| compound | space group | system | lab value | functional | result |
|---|---|---|---|---|---|
| Mn2SrN3 | Cmcm | -0.75% (010) biaxial strain | - | r2SCAN | lattice constant a 7.402 Å; lattice constant b 9.555 Å; lattice constant c 4.644 Å; density 4.844 g/cm³; mean distance to the nearest neighbour 1.975 Å; shortest distance from Mn to its first shell of neighbours 1.757 Å |
| Cu4Ti3 | I4/mmm | +0.75% axial strain in the [110] direction | unstrained Cu4Ti3 (tetragonal, I4/mmm): a = 3.13, c = 19.94 Å | PBEsol | lattice constant a 3.109 Å; lattice constant c 19.51 Å; density 7.004 g/cm³; mean distance to the nearest neighbour 2.558 Å; shortest distance from Ti to its first shell of neighbours 2.583 Å; longest distance from Ti to its first shell of neighbours 3.109 Å |
| Y5Ge3 | P63/mcm | at 3 GPa | Y5Ge3 (D8_8, P63/mcm) at ambient pressure: a = 8.46, c = 6.36 Å; Y5Ge3 (hexagonal, P63/mcm) at ambient pressure: density 5.4 g/cm³ | r2SCAN | lattice constant a 8.407 Å; lattice constant c 6.330 Å; density 5.678 g/cm³; mean distance to the nearest neighbour 2.925 Å; shortest distance from Ge to its first shell of neighbours 2.889 Å; longest distance from Ge to its first shell of neighbours 3.637 Å |
| Zn2HgMgTeSe3 | Cm | ordered, space group Cm, 67% unlike pairs | - | HSE06 | lattice constant a 8.401 Å; lattice constant b 8.456 Å; lattice constant c 7.361 Å; density 5.567 g/cm³; mean distance to the nearest neighbour 2.542 Å |
| Cd7ZnSeTe7 | Pmm2 | - | - | HSE06 | lattice constant a 4.563 Å; lattice constant b 9.162 Å; lattice constant c 12.91 Å; density 5.615 g/cm³; mean distance to the nearest neighbour 2.763 Å |
| Ag2TeCl6 | R-3 | -0.5% (11-20) biaxial strain | - | r²SCAN+D3(BJ) | lattice constant a 6.737 Å; lattice constant c 16.96 Å; density 4.135 g/cm³; mean distance to the nearest neighbour 2.578 Å; shortest distance from Cl to its first shell of neighbours 2.558 Å; strain normal to the (11-20) plane 0.446 % |
| Al2NiCo3 | Cm | +0.8% (100) biaxial strain | - | r2SCAN | lattice constant a 10.43 Å; lattice constant b 2.690 Å; lattice constant c 5.165 Å; density 6.796 g/cm³; mean distance to the nearest neighbour 2.469 Å; shortest distance from Ni to its first shell of neighbours 2.458 Å |
| InAlGa4N6 | R3 | +1% (11-20) biaxial strain | - | HSE06 | lattice constant a 5.626 Å; lattice constant c 15.84 Å; density 5.840 g/cm³; mean distance to the nearest neighbour 1.943 Å; shortest distance from Ga to its first shell of neighbours 1.942 Å; longest distance from Ga to its first shell of neighbours 2.006 Å |
| C15H10O2 | P-1 | - | a = 3.89, b = 9.384, c = 14.852 Å (single crystal, 296 K, single-crystal X-ray diffraction, on the paper's own axes) | r²SCAN+D3(BJ) | lattice constant a 3.755 Å; lattice constant b 9.293 Å; lattice constant c 14.74 Å; density 1.480 g/cm³; mean distance to the nearest neighbour 1.148 Å |
| Mo6Nb5Ta | Immm | -3% (100) biaxial strain | - | r2SCAN | lattice constant a 4.711 Å; lattice constant b 6.250 Å; lattice constant c 13.24 Å; density 10.40 g/cm³; mean distance to the nearest neighbour 2.700 Å; shortest distance from Ta to its first shell of neighbours 2.709 Å |
| VNaCs2I6 | P-3m1 | - | - | r2SCAN | lattice constant a 8.227 Å; lattice constant c 7.369 Å; density 4.234 g/cm³; mean distance to the nearest neighbour 3.085 Å |
| TaSi2 | C2/m | -2% uniaxial strain along [001] | unstrained TaSi2 (C40, P6222): density 9140 kg/m³, or 9.14 g/cm³ | r2SCAN | lattice constant a 9.397 Å; lattice constant b 2.811 Å; lattice constant c 8.046 Å; density 8.166 g/cm³; mean distance to the nearest neighbour 2.577 Å; shortest distance from Si to its first shell of neighbours 2.517 Å |